compound & space group & case & method & remark & result & lab value \\
\hline
NaZnN & F-43m, no. 216 & - & PBE0 & - & computed band gap 1.02 eV & - \\
Hg4Te3Se & P-43m & - & PBEsol & - & shear modulus (Hill average) 13.61 GPa; Young's modulus (Hill average) 37.01 GPa; highest zone-centre vibration of the computed cell 150.0 cm⁻¹; energy of mixing from HgTe and HgSe in the F-43m structure 8.095 meV/atom; Poisson's ratio (Hill average) 0.360; longitudinal speed of sound in a polycrystal 2.804 km/s & - \\
AlB2-type HfB2 & P6/mmm & -2.4% uniaxial strain along [0001], other dimensions held & r2SCAN & - & resistivity times mean free path, ρλ (along c) 24.80 10⁻¹⁶ Ω m²; energy relative to the unstrained cell 8.619 meV/atom; uniaxial stress, positive in tension -11.72 GPa & - \\
rubidium hexachloroplumbate(IV) (Rb2PbCl6) & Fm-3m, no. 225 & - & PBEsol & - & volume 29.3 Å³/atom & volume = 29.63 Å³/atom (diffraction) \\
zinc-blende ZnO & - & - & PET-MAD-S 1.6+D3(BJ) (machine-learned potential) & - & volume 11.7 Å³/atom & ZnO (P63mc): volume = 11.90 Å³/atom (293 K, diffraction) \\
wurtzite BeO & P63mc & - & PBEsol on HSE06 bands + spin-orbit coupling & - & electron mobility at 300 K (mean over directions) 457.4 cm²/(V s); electron mobility at 300 K (in the basal plane) 458.6 cm²/(V s); electron mobility at 300 K (along c) 454.9 cm²/(V s) & - \\
titanium(III) nitride (TiN) & - & -2.4% uniaxial strain along [110] & PBEsol & without LO-TO splitting & highest zone-center phonon frequency 565 cm-1 & - \\
c-boron monophosphide & - & +1% uniaxial strain along [111] & PBE & - & computed smallest direct gap 3.254 eV & BP (F-43m): smallest direct gap = 4.25 eV (film, photo- and electroreflectance) \\
sodium hexafluorophosphate (NaPF6) & Fm-3m, no. 225 & +3% biaxial strain in the (001) plane & vdW-DF-C09 & - & volume 15.1 Å³/atom & unstrained NaPF6 (Fm-3m): volume = 13.79 Å³/atom (diffraction) \\
TaVN2 & P-6m2, no. 187 & - & PBE & - & formation energy -1.22 eV/atom & - \\
Si2N2O & Cmc21 & at 3 GPa & AM05 & - & computed smallest direct gap 5.550 eV & - \\
LiPN2 & I-42d & +1% uniaxial strain along [100] & PBE & - & mean electron effective mass 0.46 m_e & - \\
CaMg2Bi2 & P-3m1 & at 2 GPa & PET-OMAD-S (machine-learned potential) & - & shear modulus (Hill average) 26.88 GPa; Young's modulus (Hill average) 67.45 GPa; elastic constant C11 83.61 GPa; elastic constant C12 32.46 GPa; elastic constant C13 27.61 GPa; elastic constant C33 72.04 GPa & - \\
WRuN & P4/nmm, no. 129 & - & revTPSS & - & density of states within about 0.2 eV of the Fermi level 0.671 states/eV per atom & - \\
TiAg2In & Fm-3m, no. 225 & - & LDA & without LO-TO splitting & highest zone-center phonon frequency 187 cm-1 & - \\
w-boron nitride & P6_3mc, no. 186 & - & non-SCC DFTB (tight binding) & without LO-TO splitting & highest zone-center phonon frequency 962 cm-1 & BN (hexagonal, AA' stacking, P63/mmc): highest zone-centre phonon = 1366 cm⁻¹ (Raman spectroscopy) \\